compound & space group & system & theory & result & measured \\
\hline
B2 MnAu & - & +3% biaxial (111) strain at constant perpendicular cell length & PBE & net magnetic moment 0.0 μB per atom & - \\
LiBiBr$_4$ & R$\bar{3}$m, #166 & - & vdW-DF-C09 & formation energy -1.1 eV per atom & - \\
In8P7As & Fmm2 & - & PBEsol & mean electron effective mass 0.04 electron masses & - \\
cubic cadmium difluoride & - & (111)-plane biaxial strain: +1% & PET-OMat-S (machine-learned potential) & volume 14 Å³ per atom & unstrained CdF2 (Fm-3m): volume 13.03 Å³/atom (diffraction) \\
Hf2N & P42/mnm & +0.75% biaxial strain in the (001) plane & PBEsol & density of states within about 0.2 eV of the Fermi level 0.414 states/eV per atom; mean in-plane stress, positive in tension 3.219 GPa & - \\
TaTiSi$_2$ & P2$_1$/m, #11 & - & PBE & mean distance from the Ta site to its 7 nearest neighbours 2.647 Å & - \\
NaCuSe & P4/nmm & -1.2% uniaxial strain along [110] & PBEsol & volume 18 Å³ per atom & unstrained NaCuSe (P4/nmm): volume 19.11 Å³/atom (diffraction) \\
manganese disulphide & Pnnm, #58 & -0.75% uniaxial strain parallel to [100] & PBEsol & lattice constant a 4.591 Å; lattice constant b 5.483 Å; lattice constant c 3.198 Å; density 4.911 g/cm³; mean distance to the nearest neighbour 2.206 Å; shortest distance from S to its first shell of neighbours 2.205 Å & unstrained MnS2 (hauerite (pyrite type), Pa-3): density 3.463 g/cm³ (natural mineral, specific gravity) \\
Hf$_2$Nb$_3$CN$_4$ & Cm, #8 & strained +4.5% in shear between [001] and [010] & PBEsol & mean distance to the nearest neighbour 2.163 Å; shortest distance from N to its first shell of neighbours 2.152 Å; longest distance from N to its first shell of neighbours 2.364 Å & - \\
rock-salt caesium hydride & - & - & PBE+D3(BJ) & theoretical band gap 2.3 eV & band gap 4.4 eV (at zero pressure) \\
Hf$_3$Zr$_5$N$_8$ & P$\bar{6}$m2, #187 & P$\bar{6}$m2 ordering, 12% unlike pairs & MACE-MPA-0 (machine-learned potential) & energy relative to the P-6m2 order with 38% unlike pairs 4.554 meV/atom & - \\
WMo$_2$N$_3$ & Cmc2$_1$, #36 & at 2.5 GPa & r²SCAN & density of states within about 0.4 eV of the Fermi level 0.444 states/eV per atom & - \\